{"compound": "β-cobalt(II) sulfate", "method": "r2SCAN+U+rVV10", "volume [Å³ per atom]": 11.2, "experiment": "volume = 11.45 Å³/atom (diffraction)"}
{"compound": "rubidium thallium rhenium oxide (RbTlRe2O8)", "space_group": "I-4", "method": "r2SCANh", "volume [Å³ per atom]": 18.5}
{"compound": "Ba-La-Pt compound BaLaPt7", "space_group": "R-3m", "method": "r2SCAN", "volume [Å³ per atom]": 19.6}
{"compound": "Ca3Co2O5Br2", "space_group": "I4/mmm", "method": "r2SCAN+rVV10", "volume [Å³ per atom]": 15.2}